{"compound": "rhombohedral MgB2GeO6", "space_group": "No. 148", "method": "GGA-PBEsol", "incompressibility [GPa]": 158}
{"compound": "rhombohedral CdHg2Zn2Te5", "space_group": "No. 160", "method": "PET-OMat-S (machine-learned potential)", "incompressibility [GPa]": 36}
{"compound": "B2 RuGa", "space_group": "No. 221", "method": "PET-OMAD-S (machine-learned potential)", "incompressibility [GPa]": 206}
{"compound": "monoclinic LuAlNb2O8", "space_group": "No. 8", "method": "SevenNet-l3i5 (machine-learned potential)", "incompressibility [GPa]": 150}
{"compound": "GaAl2As2Bi", "space_group": "I-4m2", "method": "PET-MAD-S 1.6 (machine-learned potential)", "incompressibility [GPa]": 58}
{"compound": "tetragonal Mg2SnSe4", "space_group": "No. 121", "method": "GGA-PBEsol", "incompressibility [GPa]": 24}
{"compound": "tetragonal NbGe2", "space_group": "No. 139", "method": "HSE", "incompressibility [GPa]": 159}
{"compound": "rhombohedral GaInS2", "space_group": "No. 166", "method": "GGA-PBEsol", "incompressibility [GPa]": 60}
{"compound": "cubic Ba3MgO4", "space_group": "No. 221", "method": "GGA-PBEsol", "incompressibility [GPa]": 84}
{"compound": "ScAgSe2", "space_group": "P-421m", "method": "DFT-LDA", "incompressibility [GPa]": 75}
{"compound": "trigonal Co2AlGe2", "space_group": "No. 164", "method": "SevenNet-l3i5 (machine-learned potential)", "incompressibility [GPa]": 125}
{"compound": "Cs2Li3I5", "space_group": "C2/m", "method": "PET-MAD-S 1.6 (machine-learned potential)", "incompressibility [GPa]": 12}
{"compound": "cubic HfRuIrAl", "space_group": "No. 216", "method": "vdW-DF2", "incompressibility [GPa]": 185}
{"compound": "tetragonal Cu2ZnCl4", "space_group": "No. 111", "method": "GFN1-xTB (tight binding)", "incompressibility [GPa]": 25}
{"compound": "rhombohedral In3GaSe2S2", "space_group": "No. 160", "method": "rVV10", "incompressibility [GPa]": 30}
{"compound": "rhombohedral TiW2Nb3C3", "space_group": "No. 146", "method": "MACE-MPA-0 (machine-learned potential)", "incompressibility [GPa]": 236}
{"compound": "tetragonal ZnP2", "space_group": "No. 98", "method": "PET-MAD-S 1.6 (machine-learned potential)", "incompressibility [GPa]": 58, "expt.": "ZnP2 (P41212): bulk modulus 63.6 GPa (single crystal, ultrasonic velocities)"}
{"compound": "monoclinic K2Na3H5", "space_group": "No. 12", "method": "PET-MAD-S 1.6 (machine-learned potential)", "incompressibility [GPa]": 17}
{"compound": "Mo6PtRh", "space_group": "Pm-3", "method": "GGA-PBEsol", "incompressibility [GPa]": 288}
{"compound": "monoclinic Mg2Pb4TeSSe4", "space_group": "No. 12", "method": "PET-MAD-S 1.6 (machine-learned potential)", "incompressibility [GPa]": 52}
{"compound": "HfMo3N4", "space_group": "Pm-3m", "method": "PET-OMat-S (machine-learned potential)", "incompressibility [GPa]": 325}
{"compound": "rhombohedral In6AlP6Sb", "space_group": "No. 160", "method": "MACE-MPA-0 (machine-learned potential)", "incompressibility [GPa]": 65}
{"compound": "triclinic Ta3Nb5AlGaGe2", "space_group": "No. 1", "method": "GGA-PBEsol", "incompressibility [GPa]": 194}
{"compound": "tetragonal Ta3WMo2", "space_group": "No. 123", "method": "HSE", "incompressibility [GPa]": 254}
{"compound": "NiCu2Al", "space_group": "F-43m", "method": "GGA-PBEsol", "incompressibility [GPa]": 169}
{"compound": "Sc3CoNiZn", "space_group": "I4/mmm", "method": "r²SCAN", "incompressibility [GPa]": 105}
{"compound": "orthorhombic ScZn2GaAl", "space_group": "No. 44", "method": "PET-OMat-S (machine-learned potential)", "incompressibility [GPa]": 80}
{"compound": "GaPSiS", "space_group": "P3m1", "method": "rev-vdW-DF2", "incompressibility [GPa]": 37}
{"compound": "hexagonal PtGeSi", "space_group": "No. 189", "method": "GGA-PBEsol", "incompressibility [GPa]": 119}
{"compound": "monoclinic HfSn2Se4Te2", "space_group": "No. 12", "method": "rVV10", "incompressibility [GPa]": 24}
{"compound": "tetragonal Ti4NbMo3N4", "space_group": "No. 107", "method": "GGA-PBEsol", "incompressibility [GPa]": 250}
{"compound": "cubic Zr3InB", "space_group": "No. 221", "method": "optPBE-vdW", "incompressibility [GPa]": 113}